Relaxed structures from a DFT study of interstitial Zn in C (Fd-3m)

They can include metastable forms and reference structures, such as a clean host or a free molecule. Learned potentials proposed many of the starting structures, and made any amorphous part.

A periodic cell (C128Zn, charge -2, net moment 2 μB), relaxed in r2SCAN with forces of up to 0.25 eV/Å left:
129
Lattice="7.1195 -7.1195 0 7.1195 0 7.1195 0 -7.1195 7.1195" pbc="T T T"
C 2.075 -1.473 0.616
C 6.681 -5.783 1.345
C 4.896 -4.002 1.342
C 3.035 -2.321 1.428
C 1.27 -0.477 1.401
C 5.794 -6.676 2.231
C 4.01 -4.896 2.234
C 7.531 -8.46 2.264
C 2.195 -3.188 2.264
C 3.838 -1.485 2.394
C 6.674 -7.58 3.125
C 4.908 -5.784 3.116
C 3.115 -4.019 3.133
C 6.661 -3.999 3.137
C 1.32 -2.249 3.141
C 4.87 -2.22 3.127
C 8.4 -5.774 3.18
C 3.06 -0.479 3.192
C 5.821 -8.51 3.948
C 7.566 -10.27 4.013
C 9.315 -8.459 4.048
C 4.049 -6.678 3.991
C 7.537 -6.679 4.043
C 2.247 -4.892 4.005
C 5.765 -4.896 4.04
C 4.014 -3.11 4.019
C 4.984 -7.681 4.78
C 6.701 -9.388 4.883
C 8.457 -7.58 4.909
C 6.637 -5.816 4.944
C 10.237 -5.783 4.899
C 3.15 -5.732 4.877
C 1.349 -4.018 4.905
C 4.889 -3.96 4.901
C 8.445 -3.999 4.92
C 3.112 -2.222 4.912
C 6.685 -2.194 4.895
C 4.9 -0.437 4.891
C 4.075 -8.513 5.673
C 5.859 -6.91 5.721
C 2.327 -6.639 5.749
C 7.589 -12.039 5.796
C 5.798 -10.271 5.781
C 9.337 -10.222 5.803
C 7.633 -8.508 5.761
C 11.127 -8.445 5.789
C 9.349 -6.674 5.785
C 7.541 -4.896 5.813
C 3.975 -4.763 5.792
C 5.793 -3.079 5.787
C 3.51 -7.356 6.312
C 6.804 -7.679 6.6
C 6.692 -11.145 6.679
C 4.921 -9.371 6.663
C 8.472 -9.361 6.674
C 10.241 -7.559 6.678
C 1.382 -5.803 6.696
C 8.467 -5.783 6.673
C 12.022 -5.784 6.679
C 6.683 -3.96 6.693
C 10.24 -4.003 6.685
C 3.076 -3.948 6.684
C 4.897 -2.202 6.684
C 8.453 -2.218 6.712
C 6.689 -0.437 6.681
C 4.819 -6.683 6.76
C 4.772 -5.35 6.808
C 5.907 -8.51 7.508
C 7.59 -6.678 7.531
C 7.576 -13.803 7.582
C 5.79 -12.017 7.573
C 9.326 -11.99 7.599
C 3.995 -10.232 7.584
C 7.569 -10.243 7.577
C 11.116 -10.201 7.581
C 9.35 -8.453 7.567
C 12.908 -8.444 7.572
C 11.129 -6.671 7.569
C 9.347 -4.896 7.569
C 5.789 -4.76 7.604
C 7.56 -3.109 7.57
Zn 3.488 -7.392 8.11
C 5.273 -7.352 8.075
C 8.463 -7.56 8.448
C 6.705 -5.732 8.429
C 8.438 -11.109 8.465
C 6.692 -9.363 8.456
C 10.236 -9.328 8.466
C 12.02 -7.559 8.461
C 10.242 -5.782 8.46
C 8.449 -4.02 8.466
C 4.894 -3.948 8.505
C 6.667 -2.221 8.47
C 3.008 -5.669 8.568
C 5.835 -6.637 9.248
C 7.572 -8.455 9.339
C 9.353 -6.676 9.345
C 7.576 -4.891 9.332
C 9.256 -13.75 9.441
C 7.547 -12.003 9.37
C 11.096 -11.992 9.37
C 5.774 -10.227 9.355
C 9.341 -10.225 9.357
C 12.896 -10.223 9.363
C 11.131 -8.452 9.352
C 12.028 -9.36 10.228
C 8.458 -9.336 10.243
C 6.678 -7.553 10.2
C 10.251 -7.559 10.24
C 4.884 -5.801 10.198
C 8.469 -5.783 10.232
C 6.676 -4.021 10.233
C 10.235 -11.109 10.262
C 11.116 -13.804 11.12
C 12.903 -12.042 11.11
C 7.561 -10.224 11.138
C 11.123 -10.244 11.129
C 9.359 -8.456 11.13
C 5.782 -8.435 11.108
C 7.58 -6.677 11.119
C 9.327 -12.004 11.151
C 12.022 -11.146 12.008
C 10.243 -9.367 12.01
C 8.5 -7.553 12.024
C 6.689 -5.795 12.013
C 12.911 -13.794 12.906
C 11.126 -12.018 12.909
C 9.342 -10.227 12.927
C 7.59 -8.437 12.917

A periodic cell (C128Zn, charge -2), relaxed in r2SCAN with forces of up to 0.17 eV/Å left:
129
Lattice="7.1195 -7.1195 0 7.1195 0 7.1195 0 -7.1195 7.1195" pbc="T T T"
C 2.069 -1.45 0.631
C 6.678 -5.783 1.348
C 4.896 -4 1.342
C 3.027 -2.318 1.431
C 1.26 -0.469 1.418
C 5.792 -6.675 2.233
C 4.009 -4.894 2.234
C 7.526 -8.46 2.269
C 2.193 -3.188 2.266
C 6.673 -7.58 3.129
C 4.908 -5.782 3.117
C 3.114 -4.016 3.133
C 6.658 -3.996 3.14
C 1.317 -2.252 3.145
C 4.872 -2.207 3.119
C 8.396 -5.772 3.19
C 3.05 -0.472 3.195
C 5.824 -8.513 3.946
C 7.565 -10.273 4.014
C 4.05 -6.677 3.993
C 7.535 -6.676 4.047
C 2.246 -4.89 4.006
C 5.765 -4.895 4.042
C 4.01 -3.101 4.016
C 9.313 -8.461 4.05
C 4.994 -7.685 4.773
C 6.703 -9.39 4.882
C 8.458 -7.581 4.91
C 6.637 -5.816 4.948
C 10.236 -5.783 4.901
C 3.149 -5.729 4.878
C 1.349 -4.02 4.907
C 4.886 -3.956 4.895
C 8.444 -3.994 4.924
C 3.109 -2.222 4.915
C 6.684 -2.191 4.897
C 4.898 -0.436 4.894
C 4.085 -8.513 5.668
C 5.879 -6.924 5.713
C 2.33 -6.638 5.748
C 7.59 -12.043 5.797
C 5.803 -10.276 5.778
C 9.335 -10.225 5.806
C 7.638 -8.514 5.763
C 11.127 -8.446 5.791
C 9.349 -6.675 5.787
C 7.54 -4.894 5.815
C 3.972 -4.761 5.793
C 5.793 -3.077 5.786
C 3.529 -7.352 6.294
C 6.812 -7.681 6.598
C 6.695 -11.148 6.68
C 4.925 -9.373 6.655
C 8.475 -9.363 6.676
C 10.241 -7.559 6.681
C 4.836 -6.678 6.729
C 1.382 -5.806 6.7
C 8.466 -5.782 6.674
C 12.022 -5.784 6.68
C 3.078 -3.953 6.686
C 6.687 -3.956 6.693
C 10.239 -4.001 6.685
C 4.897 -2.203 6.685
C 8.46 -2.203 6.712
C 6.688 -0.436 6.684
C 4.754 -5.349 6.813
C 5.908 -8.515 7.501
C 7.591 -6.679 7.531
C 7.574 -13.802 7.587
C 5.79 -12.017 7.574
C 9.329 -12.003 7.606
C 3.993 -10.232 7.583
C 7.573 -10.248 7.578
C 11.116 -10.204 7.582
C 9.351 -8.453 7.57
C 12.908 -8.445 7.572
C 11.13 -6.672 7.571
C 9.347 -4.895 7.57
C 5.782 -4.763 7.596
C 7.564 -3.1 7.57
Zn 3.489 -7.416 8.065
C 5.258 -7.362 8.071
C 6.7 -5.733 8.424
C 8.442 -11.115 8.468
C 6.695 -9.365 8.454
C 10.237 -9.329 8.467
C 8.464 -7.56 8.451
C 12.022 -7.559 8.461
C 10.242 -5.782 8.46
C 4.894 -3.955 8.499
C 8.449 -4.018 8.466
C 6.667 -2.22 8.473
C 3.001 -5.698 8.579
C 7.573 -8.457 9.34
C 9.354 -6.674 9.347
C 5.831 -6.639 9.251
C 7.571 -4.893 9.329
C 7.544 -12.002 9.375
C 11.093 -12.002 9.366
C 5.774 -10.222 9.354
C 9.344 -10.228 9.358
C 12.893 -10.226 9.361
C 11.132 -8.452 9.351
C 9.246 -13.748 9.451
C 3.841 -8.574 9.496
C 12.028 -9.364 10.226
C 8.46 -9.337 10.243
C 6.679 -7.554 10.201
C 10.252 -7.559 10.24
C 4.885 -5.805 10.196
C 8.467 -5.78 10.232
C 6.674 -4.022 10.231
C 10.236 -11.115 10.26
C 11.115 -13.804 11.122
C 12.905 -12.044 11.11
C 7.56 -10.221 11.14
C 11.124 -10.246 11.127
C 9.361 -8.455 11.129
C 5.782 -8.432 11.108
C 7.582 -6.676 11.118
C 9.326 -12.001 11.157
C 12.022 -11.148 12.007
C 10.248 -9.364 12.007
C 8.502 -7.553 12.024
C 6.69 -5.797 12.013
C 12.911 -13.794 12.907
C 11.126 -12.018 12.91
C 9.347 -10.219 12.927
C 7.59 -8.431 12.917

A periodic cell (C128Zn, charge -4), relaxed in r2SCAN with forces of up to 0.16 eV/Å left:
129
Lattice="7.1195 -7.1195 0 7.1195 0 7.1195 0 -7.1195 7.1195" pbc="T T T"
C 2.057 -1.478 0.634
C 6.679 -5.787 1.346
C 4.892 -4 1.341
C 3.031 -2.301 1.429
C 1.273 -0.482 1.403
C 5.793 -6.676 2.234
C 4.007 -4.896 2.236
C 7.532 -8.457 2.263
C 2.2 -3.183 2.26
C 3.822 -1.48 2.394
C 6.674 -7.582 3.126
C 4.906 -5.785 3.116
C 3.114 -4.017 3.133
C 6.656 -3.996 3.136
C 1.32 -2.25 3.142
C 4.854 -2.212 3.124
C 8.394 -5.778 3.187
C 3.057 -0.482 3.188
C 5.826 -8.515 3.942
C 7.565 -10.273 4.015
C 9.316 -8.458 4.049
C 4.05 -6.678 3.991
C 7.533 -6.677 4.047
C 2.246 -4.889 4.005
C 5.764 -4.897 4.042
C 4.017 -3.107 4.019
C 4.994 -7.691 4.77
C 6.703 -9.392 4.879
C 8.457 -7.582 4.909
C 6.634 -5.822 4.947
C 10.235 -5.786 4.903
C 3.153 -5.729 4.878
C 1.349 -4.019 4.907
C 4.885 -3.964 4.897
C 8.443 -3.996 4.925
C 3.11 -2.224 4.914
C 6.683 -2.191 4.897
C 4.896 -0.436 4.893
C 4.075 -8.502 5.674
C 5.879 -6.933 5.7
C 2.344 -6.644 5.745
C 7.59 -12.044 5.8
C 5.797 -10.273 5.783
C 9.335 -10.224 5.807
C 7.638 -8.515 5.755
C 11.126 -8.448 5.791
C 9.345 -6.676 5.787
C 7.537 -4.898 5.816
C 3.982 -4.765 5.798
C 5.792 -3.083 5.787
C 3.536 -7.332 6.279
C 6.813 -7.689 6.59
C 6.692 -11.146 6.679
C 4.92 -9.377 6.664
C 8.473 -9.362 6.673
C 10.239 -7.561 6.679
C 4.849 -6.675 6.732
C 1.38 -5.805 6.704
C 8.467 -5.784 6.675
C 12.02 -5.786 6.681
C 3.083 -3.957 6.682
C 6.682 -3.965 6.696
C 10.237 -4.001 6.688
C 4.897 -2.204 6.685
C 8.454 -2.212 6.73
C 6.688 -0.438 6.685
C 4.749 -5.35 6.832
C 5.908 -8.504 7.505
C 7.587 -6.678 7.53
C 7.578 -13.803 7.587
C 5.788 -12.018 7.574
C 9.328 -12.001 7.607
C 3.995 -10.222 7.584
C 7.568 -10.246 7.579
C 11.118 -10.207 7.582
C 9.348 -8.453 7.568
C 12.908 -8.449 7.572
C 11.129 -6.672 7.571
C 9.343 -4.896 7.57
C 5.782 -4.765 7.596
C 7.558 -3.109 7.564
C 5.317 -7.328 8.046
Zn 3.515 -7.36 8.078
C 6.69 -9.362 8.45
C 8.462 -7.558 8.45
C 6.706 -5.729 8.425
C 8.438 -11.112 8.466
C 10.236 -9.331 8.466
C 12.022 -7.561 8.462
C 10.24 -5.781 8.46
C 4.899 -3.956 8.5
C 8.448 -4.017 8.468
C 6.668 -2.224 8.472
C 2.987 -5.683 8.597
C 5.841 -6.642 9.229
C 7.568 -8.453 9.338
C 9.352 -6.673 9.347
C 7.575 -4.885 9.333
C 9.251 -13.746 9.448
C 7.542 -12.004 9.375
C 11.093 -11.999 9.373
C 5.77 -10.222 9.351
C 9.341 -10.226 9.359
C 12.891 -10.224 9.364
C 11.131 -8.453 9.351
C 12.03 -9.363 10.228
C 8.457 -9.334 10.243
C 10.252 -7.559 10.239
C 6.675 -7.549 10.196
C 4.881 -5.803 10.203
C 8.465 -5.777 10.235
C 6.676 -4.02 10.232
C 10.234 -11.112 10.263
C 11.113 -13.804 11.119
C 12.899 -12.043 11.11
C 7.558 -10.223 11.14
C 11.121 -10.243 11.132
C 9.361 -8.455 11.132
C 5.779 -8.433 11.105
C 7.578 -6.677 11.122
C 9.324 -12.005 11.158
C 12.022 -11.144 12.008
C 10.249 -9.362 12.014
C 8.504 -7.551 12.028
C 6.689 -5.795 12.012
C 12.911 -13.795 12.907
C 11.124 -12.018 12.912
C 9.344 -10.223 12.929
C 7.59 -8.434 12.919

A periodic cell (C128Zn, charge -3, net moment 1 μB), relaxed in r2SCAN with forces of up to 0.19 eV/Å left:
129
Lattice="7.1195 -7.1195 0 7.1195 0 7.1195 0 -7.1195 7.1195" pbc="T T T"
C 2.071 -1.459 0.629
C 6.679 -5.784 1.347
C 4.895 -3.998 1.342
C 3.029 -2.309 1.432
C 1.268 -0.475 1.411
C 5.792 -6.675 2.233
C 4.009 -4.894 2.234
C 7.529 -8.459 2.266
C 2.196 -3.186 2.263
C 3.828 -1.466 2.388
C 6.673 -7.582 3.127
C 4.907 -5.783 3.116
C 3.115 -4.015 3.133
C 6.656 -3.996 3.139
C 1.318 -2.251 3.144
C 4.861 -2.209 3.122
C 8.393 -5.775 3.189
C 3.051 -0.477 3.194
C 5.823 -8.514 3.943
C 7.565 -10.273 4.014
C 4.051 -6.678 3.992
C 7.534 -6.677 4.046
C 2.248 -4.89 4.006
C 5.763 -4.896 4.043
C 4.015 -3.104 4.019
C 9.313 -8.459 4.052
C 4.994 -7.689 4.771
C 6.703 -9.391 4.88
C 8.456 -7.582 4.91
C 6.634 -5.82 4.947
C 10.235 -5.784 4.901
C 3.153 -5.729 4.879
C 1.35 -4.02 4.907
C 4.885 -3.96 4.896
C 8.442 -3.996 4.925
C 3.109 -2.222 4.915
C 6.683 -2.191 4.897
C 4.897 -0.437 4.892
C 4.08 -8.509 5.672
C 5.877 -6.93 5.703
C 2.336 -6.641 5.748
C 7.59 -12.043 5.797
C 5.8 -10.275 5.779
C 9.336 -10.225 5.807
C 7.638 -8.515 5.759
C 11.127 -8.447 5.791
C 9.348 -6.675 5.787
C 7.536 -4.896 5.816
C 3.981 -4.764 5.796
C 5.793 -3.08 5.787
C 3.531 -7.345 6.293
C 6.812 -7.687 6.591
C 6.693 -11.148 6.679
C 4.923 -9.374 6.659
C 8.475 -9.364 6.674
C 10.24 -7.56 6.68
C 4.847 -6.675 6.732
C 1.382 -5.806 6.7
C 8.466 -5.782 6.674
C 12.021 -5.784 6.68
C 3.082 -3.957 6.683
C 6.685 -3.959 6.696
C 10.238 -3.999 6.686
C 4.897 -2.204 6.685
C 8.458 -2.207 6.72
C 6.689 -0.437 6.684
C 4.75 -5.349 6.828
C 5.909 -8.51 7.501
C 7.588 -6.678 7.529
C 7.577 -13.803 7.586
C 5.789 -12.017 7.575
C 9.33 -12.003 7.607
C 3.994 -10.227 7.584
C 7.57 -10.247 7.578
C 11.117 -10.206 7.582
C 9.349 -8.453 7.569
C 12.908 -8.446 7.572
C 11.129 -6.672 7.57
C 9.345 -4.895 7.571
C 5.783 -4.763 7.596
C 7.562 -3.103 7.567
Zn 3.508 -7.388 8.079
C 5.292 -7.342 8.052
C 8.462 -7.559 8.449
C 6.704 -5.73 8.425
C 8.44 -11.114 8.466
C 6.692 -9.363 8.451
C 10.236 -9.331 8.466
C 12.022 -7.56 8.461
C 10.241 -5.782 8.46
C 4.898 -3.956 8.499
C 8.448 -4.017 8.467
C 6.667 -2.222 8.472
C 2.99 -5.693 8.591
C 5.835 -6.639 9.239
C 7.57 -8.456 9.339
C 9.352 -6.674 9.347
C 7.574 -4.889 9.331
C 7.542 -12.002 9.376
C 11.092 -12.002 9.369
C 5.771 -10.22 9.354
C 9.342 -10.229 9.358
C 12.892 -10.224 9.363
C 11.131 -8.452 9.351
C 9.246 -13.749 9.452
C 12.028 -9.364 10.226
C 8.459 -9.336 10.242
C 6.676 -7.551 10.198
C 10.252 -7.559 10.239
C 4.883 -5.805 10.198
C 8.468 -5.778 10.233
C 6.675 -4.021 10.232
C 10.235 -11.115 10.262
C 11.113 -13.804 11.121
C 12.902 -12.044 11.109
C 7.559 -10.222 11.14
C 11.122 -10.245 11.13
C 9.36 -8.455 11.13
C 5.78 -8.433 11.106
C 7.58 -6.676 11.118
C 9.323 -12.002 11.157
C 12.022 -11.148 12.007
C 10.248 -9.363 12.01
C 8.502 -7.551 12.025
C 6.689 -5.797 12.012
C 12.911 -13.795 12.907
C 11.124 -12.018 12.911
C 9.344 -10.22 12.928
C 7.591 -8.434 12.918

A periodic cell (C128Zn, charge -1, net moment 1 μB), relaxed in r2SCAN with forces of up to 0.20 eV/Å left:
129
Lattice="7.1195 -7.1195 0 7.1195 0 7.1195 0 -7.1195 7.1195" pbc="T T T"
C 2.07 -1.465 0.614
C 6.681 -5.782 1.345
C 4.898 -4.002 1.341
C 3.038 -2.32 1.424
C 1.266 -0.469 1.405
C 5.794 -6.673 2.23
C 4.01 -4.895 2.231
C 7.531 -8.46 2.265
C 2.196 -3.183 2.263
C 3.852 -1.471 2.388
C 6.674 -7.579 3.124
C 4.907 -5.783 3.114
C 3.115 -4.017 3.13
C 6.661 -3.997 3.138
C 1.32 -2.249 3.142
C 4.882 -2.219 3.13
C 8.399 -5.77 3.184
C 3.06 -0.47 3.194
C 5.821 -8.509 3.947
C 7.567 -10.268 4.013
C 9.317 -8.46 4.046
C 4.046 -6.678 3.99
C 7.536 -6.678 4.045
C 2.245 -4.89 4.002
C 5.767 -4.896 4.037
C 4.009 -3.109 4.02
C 4.983 -7.677 4.778
C 6.7 -9.386 4.883
C 8.459 -7.58 4.908
C 6.637 -5.812 4.946
C 10.237 -5.782 4.901
C 3.147 -5.734 4.873
C 1.349 -4.018 4.905
C 4.891 -3.959 4.899
C 8.444 -3.997 4.921
C 3.112 -2.221 4.913
C 6.686 -2.195 4.896
C 4.901 -0.437 4.894
C 4.079 -8.517 5.667
C 5.858 -6.908 5.727
C 2.316 -6.636 5.745
C 7.588 -12.039 5.793
C 5.801 -10.271 5.779
C 9.339 -10.226 5.803
C 7.634 -8.509 5.762
C 11.127 -8.445 5.79
C 9.35 -6.674 5.786
C 7.543 -4.896 5.813
C 3.971 -4.766 5.786
C 5.793 -3.077 5.786
C 3.497 -7.367 6.305
C 6.805 -7.676 6.604
C 6.693 -11.146 6.679
C 4.924 -9.37 6.657
C 8.476 -9.362 6.676
C 10.241 -7.558 6.679
C 1.381 -5.8 6.696
C 8.468 -5.783 6.675
C 12.023 -5.784 6.678
C 6.682 -3.959 6.689
C 10.241 -4.002 6.683
C 3.077 -3.95 6.689
C 4.898 -2.203 6.684
C 8.452 -2.217 6.701
C 6.687 -0.437 6.682
C 4.808 -6.699 6.769
C 4.767 -5.36 6.806
C 5.91 -8.518 7.506
C 7.591 -6.679 7.533
C 7.574 -13.801 7.582
C 5.79 -12.017 7.573
C 9.326 -11.992 7.602
C 3.997 -10.236 7.582
C 7.572 -10.246 7.576
C 11.115 -10.199 7.583
C 9.351 -8.451 7.568
C 12.909 -8.445 7.572
C 11.131 -6.671 7.569
C 9.349 -4.895 7.57
C 5.792 -4.766 7.604
C 7.561 -3.108 7.571
Zn 3.473 -7.398 8.099
C 5.26 -7.373 8.096
C 6.707 -5.736 8.431
C 8.438 -11.11 8.468
C 6.697 -9.367 8.457
C 10.234 -9.327 8.468
C 8.465 -7.561 8.452
C 12.022 -7.558 8.46
C 10.243 -5.783 8.458
C 4.89 -3.951 8.502
C 8.451 -4.017 8.466
C 6.668 -2.221 8.471
C 3.009 -5.674 8.57
C 7.572 -8.456 9.341
C 11.132 -8.451 9.35
C 9.354 -6.674 9.346
C 5.836 -6.636 9.262
C 7.576 -4.891 9.333
C 9.253 -13.75 9.445
C 7.545 -12.003 9.372
C 11.096 -11.992 9.372
C 5.776 -10.226 9.353
C 9.342 -10.226 9.358
C 12.896 -10.226 9.36
C 12.026 -9.362 10.226
C 8.46 -9.336 10.242
C 6.681 -7.555 10.206
C 10.25 -7.56 10.237
C 4.887 -5.801 10.199
C 8.468 -5.783 10.232
C 6.677 -4.019 10.232
C 10.233 -11.111 10.262
C 11.119 -13.802 11.125
C 12.905 -12.039 11.111
C 7.562 -10.223 11.138
C 11.124 -10.246 11.127
C 9.359 -8.456 11.127
C 5.785 -8.435 11.111
C 7.581 -6.675 11.12
C 9.328 -12.003 11.154
C 12.023 -11.146 12.008
C 10.244 -9.368 12.004
C 8.497 -7.555 12.021
C 6.688 -5.795 12.012
C 12.913 -13.794 12.906
C 11.127 -12.017 12.909
C 9.346 -10.225 12.924
C 7.588 -8.434 12.914

A periodic cell (C128Zn, charge +1, net moment 1 μB), relaxed in r2SCAN with forces of up to 0.24 eV/Å left:
129
Lattice="7.1195 -7.1195 0 7.1195 0 7.1195 0 -7.1195 7.1195" pbc="T T T"
C 6.584 -5.631 1.247
C 4.864 -3.984 1.328
C 3.105 -2.229 1.337
Zn 7.314 -7.074 2.087
C 5.583 -6.525 2.107
C 3.971 -4.875 2.228
C 2.227 -3.136 2.237
C 7.427 -8.786 2.505
C 4.854 -5.758 3.114
C 8.466 -5.784 3.118
C 3.109 -4.008 3.117
C 6.661 -3.994 3.121
C 4.889 -2.229 3.119
C 3.121 -0.459 3.106
C 1.375 -2.321 3.181
C 6.717 -7.895 3.454
C 9.354 -8.477 4.02
C 3.997 -6.682 4.003
C 2.223 -4.905 4.005
C 5.782 -4.907 4.005
C 4.004 -3.123 4.011
C 7.564 -10.303 4.057
C 5.681 -8.541 4.11
C 7.57 -6.759 4.133
C 4.864 -7.583 4.919
C 3.122 -5.79 4.883
C 6.662 -5.812 4.915
C 10.222 -5.801 4.897
C 1.335 -4.03 4.909
C 4.899 -4.011 4.902
C 8.438 -4.019 4.9
C 3.127 -2.235 4.91
C 6.672 -2.233 4.897
C 4.89 -0.453 4.896
C 6.659 -9.409 4.959
C 8.486 -7.6 4.955
C 7.561 -12.005 5.768
C 5.765 -10.258 5.807
C 9.345 -10.246 5.791
C 3.994 -8.462 5.782
C 7.559 -8.485 5.823
C 11.128 -8.459 5.797
C 2.24 -6.674 5.755
C 5.771 -6.694 5.799
C 9.347 -6.691 5.805
C 4.009 -4.902 5.785
C 7.553 -4.91 5.796
C 5.786 -3.119 5.795
C 3.142 -7.577 6.641
C 1.36 -5.737 6.607
C 6.684 -0.447 6.648
C 6.663 -11.116 6.662
C 4.88 -9.353 6.681
C 8.458 -9.358 6.69
C 6.668 -7.58 6.691
C 10.227 -7.572 6.678
C 4.901 -5.792 6.678
C 8.447 -5.798 6.685
C 11.987 -5.784 6.655
C 3.127 -3.999 6.675
C 6.672 -4.012 6.687
C 10.215 -4.013 6.679
C 4.904 -2.226 6.691
C 8.442 -2.235 6.68
C 7.623 -13.74 7.393
C 5.733 -11.955 7.507
C 2.264 -8.473 7.513
C 11.089 -6.679 7.545
C 9.356 -11.998 7.554
C 3.98 -10.23 7.568
C 7.557 -10.235 7.564
C 11.127 -10.236 7.576
C 5.774 -8.466 7.572
C 9.34 -8.463 7.574
C 12.913 -8.448 7.595
C 4.018 -6.678 7.555
C 7.556 -6.686 7.575
C 5.781 -4.903 7.573
C 9.327 -4.904 7.571
C 7.556 -3.126 7.592
C 1.583 -7.425 8.208
C 8.457 -11.112 8.447
C 11.969 -7.546 8.44
C 3.159 -5.754 8.443
C 6.668 -9.35 8.458
C 10.232 -9.348 8.463
C 4.895 -7.571 8.457
C 8.449 -7.574 8.462
C 6.668 -5.796 8.461
C 10.217 -5.787 8.455
C 4.883 -4.023 8.467
C 8.449 -4.018 8.468
C 6.637 -2.296 8.519
C 9.432 -13.769 9.292
C 7.542 -11.957 9.333
C 11.127 -12.013 9.343
C 5.768 -10.23 9.345
C 9.338 -10.238 9.348
C 4.002 -8.465 9.342
C 7.556 -8.463 9.348
C 9.334 -6.682 9.347
C 12.861 -10.288 9.362
C 11.11 -8.459 9.356
C 5.779 -6.685 9.35
C 7.555 -4.912 9.354
C 10.219 -11.14 10.236
C 8.447 -9.351 10.237
C 6.669 -7.575 10.238
C 10.225 -7.57 10.238
C 4.886 -5.797 10.237
C 8.45 -5.796 10.238
C 11.975 -9.381 10.254
C 6.66 -4.043 10.254
C 11.115 -13.807 11.125
C 9.329 -12.027 11.132
C 12.888 -12.038 11.134
C 11.089 -10.257 11.132
C 7.555 -10.239 11.129
C 5.778 -8.463 11.128
C 9.336 -8.465 11.124
C 7.557 -6.685 11.124
C 11.996 -11.14 12.017
C 10.215 -9.358 12.022
C 8.454 -7.572 12.006
C 6.67 -5.794 12.013
C 12.891 -13.798 12.897
C 11.099 -12.022 12.897
C 9.322 -10.249 12.909
C 7.562 -8.466 12.896

A periodic cell (C128Zn, charge -1, net moment 1 μB), relaxed in r2SCAN with forces of up to 0.24 eV/Å left:
129
Lattice="7.1195 -7.1195 0 7.1195 0 7.1195 0 -7.1195 7.1195" pbc="T T T"
C 6.613 -5.848 1.345
C 4.882 -4.028 1.343
C 3.112 -2.237 1.345
C 1.335 -0.45 1.345
C 7.575 -8.458 2.237
C 5.754 -6.72 2.243
C 3.997 -4.92 2.236
C 2.223 -3.132 2.231
C 6.695 -7.568 3.143
C 4.884 -5.809 3.134
C 8.413 -5.812 3.133
C 3.109 -4.028 3.119
C 6.642 -4.023 3.123
C 1.341 -2.237 3.121
C 4.883 -2.235 3.118
C 3.109 -0.443 3.115
C 7.574 -10.249 4.015
C 9.343 -8.461 4.006
C 7.557 -6.691 4.013
C 2.222 -4.924 4.008
C 5.773 -4.914 4.01
C 3.998 -3.135 4.002
C 5.885 -8.422 4.091
C 4.003 -6.671 4.058
C 6.712 -9.353 4.936
C 4.919 -7.566 4.943
C 8.454 -7.576 4.901
C 3.115 -5.813 4.907
C 6.671 -5.797 4.911
C 10.205 -5.764 4.878
C 1.33 -4.034 4.886
C 4.887 -4.031 4.891
C 8.408 -4.02 4.938
C 3.107 -2.245 4.883
C 6.62 -2.234 4.935
C 4.871 -0.444 4.888
C 7.553 -12.04 5.786
C 5.796 -10.256 5.813
C 9.333 -10.273 5.756
C 4.009 -8.465 5.817
C 7.575 -8.479 5.798
C 11.111 -8.467 5.768
C 2.21 -6.697 5.803
C 5.793 -6.687 5.815
C 9.345 -6.681 5.781
C 3.998 -4.947 5.754
C 7.549 -4.906 5.813
C 5.77 -3.131 5.787
C 8.427 -9.378 6.647
C 3.11 -4.098 6.591
C 4.889 -2.263 6.637
C 6.65 -11.144 6.671
C 4.901 -9.36 6.698
C 3.115 -7.574 6.695
C 6.687 -7.588 6.696
C 10.219 -7.579 6.655
C 1.325 -5.837 6.661
C 4.904 -5.803 6.679
C 8.456 -5.805 6.687
C 11.989 -5.817 6.685
C 6.68 -4.021 6.677
C 10.23 -4.022 6.687
C 8.452 -2.238 6.688
C 6.642 -0.474 6.697
C 11.133 -10.351 7.391
C 9.311 -12.077 7.516
C 7.532 -10.281 7.544
C 9.327 -8.495 7.497
C 5.824 -4.917 7.541
C 7.535 -13.828 7.573
C 5.755 -12.048 7.569
C 3.999 -10.251 7.578
C 2.221 -8.465 7.578
C 5.789 -8.473 7.588
C 12.87 -8.502 7.59
C 4.005 -6.681 7.581
C 7.585 -6.71 7.584
C 11.099 -6.723 7.588
C 9.344 -4.919 7.578
C 7.57 -3.131 7.572
C 10.15 -9.543 8.04
C 8.318 -11.29 8.294
C 4.967 -4.029 8.374
C 6.676 -9.371 8.474
C 4.896 -7.573 8.467
C 8.475 -7.62 8.479
C 11.976 -7.629 8.511
C 3.114 -5.773 8.458
C 6.693 -5.808 8.457
C 10.229 -5.817 8.472
C 8.458 -4.026 8.463
C 6.697 -2.234 8.464
C 7.488 -12.089 9.307
C 11.229 -11.991 9.291
C 10.53 -9.605 9.297
C 9.339 -13.785 9.356
C 5.769 -10.253 9.353
C 12.962 -10.22 9.354
C 3.997 -8.461 9.35
C 7.537 -8.452 9.385
C 5.778 -6.674 9.355
C 9.358 -6.714 9.37
C 7.573 -4.919 9.354
C 11.211 -8.42 9.625
Zn 9.064 -10.643 9.754
C 10.797 -10.796 10.008
C 6.646 -7.553 10.236
C 4.905 -5.777 10.226
C 8.456 -5.815 10.244
C 6.694 -4.018 10.241
C 10.242 -7.541 10.342
C 12.198 -9.269 10.393
C 8.299 -9.194 10.416
C 11.106 -13.775 11.113
C 12.913 -12.024 11.136
C 5.757 -8.455 11.131
C 7.554 -6.69 11.142
C 9.221 -12.053 11.182
C 7.487 -10.206 11.198
C 11.292 -10.19 11.217
C 9.309 -8.428 11.203
C 10.248 -9.357 12.045
C 6.668 -5.802 12.021
C 12.051 -11.137 12.06
C 8.444 -7.563 12.068
C 12.883 -13.813 12.912
C 11.112 -12.026 12.91
C 9.34 -10.253 12.918
C 7.536 -8.47 12.935
